According to PBE+D3(BJ), wurtzite CuCl [P63mc] has an energy relative to the I41/amd structure of -9.81 meV/atom.
According to PET-OMat-S (machine-learned potential), Ni3GeSi2 [P21/m] (+2% biaxial strain in the (001) plane, other dimensions held) has an energy relative to the unstrained cell of 10.18 meV/atom and a mean in-plane stress, positive in tension of 6.338 GPa.
At the PBEsol level, TiAs [Fm-3m] (lattice parameters set to ZrAs values) shows an elastic constant C44 of 37.33 GPa.
At the PET-OMat-S (machine-learned potential) level, Ta2NbGe6 [C222] shows a volume of 16.5 Å³ per atom.
According to PET-OMAD-S (machine-learned potential), Cd3SnS4 [Pm-3m] has a volume of 20.5 Å³ per atom.
At the PBE level, Hf2WMoN4 [P4mm] (lattice parameters set to Hf2ZrMoN4 values) shows a mean distance to the nearest neighbour of 2.156 Å and a mean distance from the W site to its 6 nearest neighbours of 2.263 Å.
According to PBEsol, GdYBi2 [R-3m] has a magnetic moment of 1.74 μB per atom.
At the PBEsol level, SnSiGe2 [Cm] (under biaxial strain of -3% in the (100) plane) shows an energy relative to the unstrained cell of 19.57 meV/atom and a mean in-plane stress, positive in tension of -4.157 GPa.
According to PBEsol, L10 NiFe [P4/mmm] (-1.5% biaxial strain in the (100) plane) has a lattice constant c of 3.480 Å, a density of 9.034 g/cm³, a mean distance to the nearest neighbour of 2.430 Å, a shortest distance from Ni to its first shell of neighbours of 2.430 Å, a longest distance from Ni to its first shell of neighbours of 2.489 Å and a strain normal to the (100) plane of 0.901 %. In the lab, unstrained NiFe (tetrataenite, P4/mmm) shows a density of 8.275 g/cm³ (calculated from cell). In the lab, unstrained NiFe (tetrataenite, tetraauricupride type, P4/mmm) shows a = 2.533, c = 3.582 Å (primitive tetragonal cell, Z=1).
According to LDA, CdSnS2 [R3m] (uniaxial strain ε = +1.5% along [1-100]) has a calculated band gap of 0.58 eV.
At the HSE06@PBE level, Cd2HgZnS4 [P3m1] shows a calculated smallest direct gap of 1.579 eV.
At the HSE06 level, cubic BaTiO3 [Pm-3m] shows a calculated band gap of 3.10 eV. Measurements on it find a band gap of 3.41 eV (thermal gap from high-temperature equilibrium conductivity (above 600 C), conductivity minimum vs PO2).
At the rVV10 level, WMo2VSe8 [P-6m2] (+1.5% biaxial strain in the (0001) plane) shows a density of states within about 0.4 eV of the Fermi level of 0.171 states/eV per atom, a spin polarisation near the Fermi level of -26.35 % and a largest spin moment on one atom of 0.827 μB.
At the PBEsol level, TaN [I41md] shows a density of 15.19 g/cm³, a mean distance to the nearest neighbour of 2.207 Å, a lattice constant a of 2.891 Å, a lattice constant c of 10.20 Å and a mean distance from the N site to its 6 nearest neighbours of 2.220 Å. In experiments on TaN (hexagonal, P-62m), the density is 14.1 g/cm³ (directly measured, not X-ray density).
According to PBEsol, Pb8S2Se3Te3 [Pmm2] has a calculated smallest direct gap of 0.617 eV.
According to PBE+D3, rock-salt KBr (under 2 GPa) has a volume of 33.6 Å³ per atom. Experiment gives KBr (Fm-3m) at ambient pressure a volume of 35.69 Å³/atom (diffraction).